PET-MAD-S 1.6 (machine-learned potential) gives hcp Cd (space group P63/mmc) a V/N of 22.3 A^3/atom. In experiments on it, the volume is 21.59 Å³/atom (diffraction). MS2 gives nitrogen replacing oxygen ($\mathrm{N_{O}}$) (4-fold site) in lithium manganese vanadium oxide LiMnVO$_{4}$ (space group Cmcm) (with 12.5% nitrogen) (remark: not the ground state) a cell spin magnetic moment of 8.995 μ_B and a maximum local spin moment of 3.996 μ_B. PBE+D3(BJ) gives a sheet of CaCdCl4 (space group C2/m) (1 layer) an ionization potential of 8.06 eV. PBEsol gives K3NaTeSO8 (space group P3m1) a calculated band gap of 2.54 eV. PBE predicts that a (10-10) slab of tungsten mononitride (space group P6$_{3}$mc) (film 9.9 angstroms in thickness) has an E$_{vac}$ − E$_{F}$ of 4.86 eV. In the lab, WN (phase not stated) shows a work function of 5 eV. PBE+D3(BJ) predicts that tungsten replacing molybdenum ($\mathrm{W_{Mo}}$) in molybdenum niobium selenide MoNbSe$_{4}$ (space group P-6m2) (1 out of 4) has a substitution energy of 0.36 eV. PBE0@PBE predicts that In2GaP3 (space group P3m1) has a calculated band gap of 2.01 eV. r2SCAN predicts that a neutral selenium vacancy ($\mathrm{V_{Se}}$) in 2H-tungsten diselenide (24-atom supercell, W-rich conditions) (remark: doubtful: it includes the strain energy of another functional's geometry) has an E$_{f}$ of 2.17 eV. AM05 predicts that ScIrAs (space group P-62m) has a density of states N(E) averaged over approximately E$_{F}$ ± 0.4 eV of 0.512 states/eV per atom. PBE predicts that tungsten replacing hafnium ($\mathrm{W_{Hf}}$) in ordered Hf$_{0.5}$Zr$_{0.5}$N (space group Pmma) (with 12.5% tungsten) has a density of states N(E) averaged over approximately E$_{F}$ ± 0.4 eV of 0.281 states/eV per atom. optB88-vdW predicts that neutral interstitial iodine ($\mathrm{I_{i}}$) in zinc zirconium iodide ZnZrI$_{6}$ (space group R3) (32 atoms/cell) has a cell spin magnetic moment of 1 μ_B and a maximum local spin moment of 0.366 μ_B. PBEsol predicts that the (100) surface of Ru5Rh (space group C2/m) (19.6 Å film) has a density of states N(E) averaged over approximately E$_{F}$ ± 0.2 eV of 1.160 states/eV per atom. PET-OMAD-S (machine-learned potential) gives a neutral Ti vacancy in TiSeTe (space group P-3m1) (under +1% of biaxial strain in the (0001) plane (on the ordered crystal's own axes), 24-atom cell, from the pure elements) (remark: doubtful: it includes the strain energy of another functional's geometry) an E$_{f}$ of 3.54 eV. r2SCAN gives Ge substituting for P in In4SbP3 (space group P-43m) (1 in 12) an a-axis length of 6.080 Å, an average distance from the impurity site to the 4 nearest atoms of 2.619 Å and a volumetric strain based on volume per atom of 0.601 %. PBE+D3(BJ) gives a nanosheet of ordered Hf$_{0.5}$Zr$_{0.5}$SeTe (space group P2/m) (1 monolayer) an average nearest-neighbor distance ⟨d$_{NN}$⟩ of 2.748 Å, a vertical height h between the lowest and highest atoms of 3.770 Å, an a-axis length of 3.760 Å and a unit cell dimension b of 6.627 Å. rev-vdW-DF2 predicts that HfSeTe (space group P-6m2) has an a-axis length of 3.747 Å and a unit-cell parameter c of 13.47 Å. PBEsol gives a (110) slab of zinc oxide (space group P4$_{2}$/mnm) (film 5.9 angstroms in thickness) a calculated E$_{g}$^dir of 1.551 eV. In the lab, bulk ZnO (wurtzite, P63mc) shows a band gap of 3.2 eV. PBEsol predicts that nitrogen replacing carbon ($\mathrm{N_{C}}$) (next to 2 Hf and 4 Ta) in hafnium tantalum carbide HfTaC$_{2}$ (space group P4/mmm) (with 6.25% nitrogen) has a density of states N(E) averaged over approximately E$_{F}$ ± 0.4 eV of 0.244 states/eV per atom. GFN1-xTB (tight binding) predicts that Ge$_{3}$C$_{5}$ (space group P-43m) has an empirically estimated Vickers hardness of 21.50 GPa, an isotropic aggregate V$_{P}$ of 8.525 km s⁻¹, a polycrystalline transverse sound velocity of 5.056 km s⁻¹ and an elastic-constant Debye temperature T$_{D}$ of 764.8 K. LAK predicts that Ag4Al3GaO8 (space group R-3m) has an average electron effective mass of 0.48 m_0. PET-MAD-S 1.6 (machine-learned potential) gives ordered Sc$_{0.5}$Al$_{0.5}$N (space group P4/mmm) an elastic-constant Debye temperature T$_{D}$ of 1018 K. PBEsol gives As substituting for Se in Zn2SSe (space group R3m) (1 in 7) a calculated largest gap near E$_{F}$ of 1.206 eV and a calculated E$_{LUMO}$ − E$_{HOMO}$ of 0.000 eV. PBEsol predicts that a (100) slab of hafnium zirconium titanium nitride Hf$_{3}$Zr$_{2}$TiN$_{6}$ (space group C2/m) (film 4.7 angstroms in thickness) has a γ$_{surf}$ of 3.04 J/m^2. PBEsol gives Cd substituting for Ga (site 3 of 3) in InGa3P4 (space group R3m) (under +3% of biaxial strain in the (0001) plane ({111} on the underlying cubic axes), 1 in 12) a substitution energy of 1.27 eV. r2SCAN predicts that neutral interstitial fluorine ($\mathrm{F_{i}}$) in ordered Sn$_{0.1}$Si$_{0.4}$Ge$_{0.5}$ (space group I-4m2) (30-atom supercell, referenced to the pure elements) has an E$_{f}$ of -1.76 eV. PBE+D3(BJ) predicts that molybdenite (molybdenum disulfide) (space group P6$_{3}$/mmc) ((0001) biaxial strain, ε$_{∥}$ = +0.75%) has an a-axis length of 3.173 Å and a unit-cell parameter c of 12.04 Å. Measurements on unstrained MoS2 (hexagonal, P63/mmc) find a = 3.16, c = 12.29 Å. SevenNet-0 (machine-learned potential) predicts that SnSi2Ge3 (space group I-4m2) has an incompressibility of 58 GPa. LDA predicts that ordered Sn$_{0.25}$Ge$_{0.75}$S$_{0.375}$Se$_{0.625}$ (space group Pm) has an orientationally averaged effective hole mass (harmonic average) of 0.288 m_0. vdW-DF-cx gives La2AuCuAl6 (space group P4mm) a calculated band gap of 0.00 eV. MACE-MPA-0 (machine-learned potential) predicts that a neutral Ge vacancy (next to 1 Ge and 3 Si) in Ge3Si5 (space group Cm) (32-atom cell, Ge-rich) has an E$_{f}$ of 2.57 eV. PET-OMat-S (machine-learned potential) predicts that a (010) slab of ordered Hf$_{0.5}$Ti$_{0.5}$Si (space group Pmc2$_{1}$) (film 15.4 angstroms in thickness) has a γ$_{surf}$ of 2.24 J/m^2. PBEsol gives Zr4Nb2C3N3 (space group Pm) a V/N of 11.7 A^3/atom.